Within GGA-PBEsol, monoclinic ordered Sn₀.₂Ge₀.₄Si₀.₄ (Cm) (remark: without LO-TO splitting) is found to have a maximum zone-center phonon frequency (no LO-TO splitting) of 456 cm-1.
Within GGA-PBEsol, orthorhombic Ag₂SnSTe₂ (Cmc2₁) (remark: without LO-TO splitting) is found to have a maximum zone-center phonon frequency (no LO-TO splitting) of 273 cm-1.
Within SevenNet-0 (machine-learned potential), tetragonal Cd₂AsI (I4̄2d) (remark: without LO-TO splitting) is found to have a maximum zone-center phonon frequency (no LO-TO splitting) of 215 cm-1.
orthorhombic NbTiMo₄ (Cmmm) was studied in SevenNet-l3i5 (machine-learned potential) (remark: without LO-TO splitting), where its maximum zone-center phonon frequency (no LO-TO splitting) equals 236 cm-1.
Within PET-OMat-S (machine-learned potential), cubic BaSrPdAg (F4̄3m) (remark: without LO-TO splitting) is found to have a maximum zone-center phonon frequency (no LO-TO splitting) of 109 cm-1.
Within GGA-PBEsol, trigonal Ca₄B₂O₆BrCl (P3m1) (remark: without LO-TO splitting) is found to have a maximum zone-center phonon frequency (no LO-TO splitting) of 1269 cm-1.
LaCoGe3 (I4mm) was studied in HSE (remark: without LO-TO splitting), where its maximum zone-center phonon frequency (no LO-TO splitting) equals 283 cm-1.
Within HSE, rhombohedral Lu₂SiS (R3̄m) (on the lattice of Sc2SiS) (remark: without LO-TO splitting) is found to have a maximum zone-center phonon frequency (no LO-TO splitting) of 390 cm-1.
Within HSE, orthorhombic MoNi₂ (Immm) (on the lattice of MoPt2) (remark: without LO-TO splitting) is found to have a maximum zone-center phonon frequency (no LO-TO splitting) of 151 cm-1.
Within GGA-PBEsol, rhombohedral AlB₃N₃As (R3m) (remark: without LO-TO splitting) is found to have a maximum zone-center phonon frequency (no LO-TO splitting) of 1154 cm-1.
Within GGA-PBEsol, monoclinic YAgO₂ (P2/m) (remark: without LO-TO splitting) is found to have a maximum zone-center phonon frequency (no LO-TO splitting) of 557 cm-1.
MgRhCuSn (F-43m) was studied in GGA-PBEsol (remark: without LO-TO splitting), where its maximum zone-center phonon frequency (no LO-TO splitting) equals 267 cm-1.
monoclinic ZnCdSSe (Cm) (-1% biaxial strain in the (001) plane) was studied in r²SCAN (remark: without LO-TO splitting), where its maximum zone-center phonon frequency (no LO-TO splitting) equals 300 cm-1.
Within PET-MAD-S 1.6 (machine-learned potential), SrYAgSe3 (Cmcm) (remark: without LO-TO splitting) is found to have a maximum zone-center phonon frequency (no LO-TO splitting) of 191 cm-1.
Within LDA, cubic SrO (F4̄3m) (on the lattice of BaO) (remark: without LO-TO splitting) is found to have a maximum zone-center phonon frequency (no LO-TO splitting) of 246 cm-1. Measurements on unstrained SrO (Fm-3m) find a highest zone-centre phonon of 227 cm⁻¹ (infrared dielectric response).
Within HSE, tetragonal WPdNi₂Ge₂ (P4mm) (remark: without LO-TO splitting) is found to have a maximum zone-center phonon frequency (no LO-TO splitting) of 294 cm-1.
hexagonal Ti₂CSb (P6₃/mmc) was studied in HSE (remark: without LO-TO splitting), where its maximum zone-center phonon frequency (no LO-TO splitting) equals 609 cm-1.
orthorhombic CaMg₂CdO₄ (Cmmm) (+3% biaxial strain in the (001) plane) was studied in r²SCAN+D3(BJ)-ATM (remark: without LO-TO splitting), where its maximum zone-center phonon frequency (no LO-TO splitting) equals 565 cm-1.
Within LDA, Sc3Te2Se (P-3m1) (remark: without LO-TO splitting) is found to have a maximum zone-center phonon frequency (no LO-TO splitting) of 258 cm-1.
Within r²SCAN, trigonal InGa₃PSb₃ (P3m1) (-1% uniaxial strain along [1-100]) (remark: without LO-TO splitting) is found to have a maximum zone-center phonon frequency (no LO-TO splitting) of 319 cm-1.
TiHfCAs (P63mc) was studied in GGA-PBEsol (remark: without LO-TO splitting), where its maximum zone-center phonon frequency (no LO-TO splitting) equals 566 cm-1.
Within MACE-MPA-0 (machine-learned potential), Na2HgSiS3Te (Cm) (remark: without LO-TO splitting) is found to have a maximum zone-center phonon frequency (no LO-TO splitting) of 499 cm-1.
orthorhombic TiTe (Pnma) was studied in PET-OMat-S (machine-learned potential) (remark: without LO-TO splitting), where its maximum zone-center phonon frequency (no LO-TO splitting) equals 255 cm-1.
Pb3CdSe2Te2 (R3m) (on the lattice of Hg3CdSe2Te2) was studied in r²SCAN (remark: without LO-TO splitting), where its maximum zone-center phonon frequency (no LO-TO splitting) equals 174 cm-1.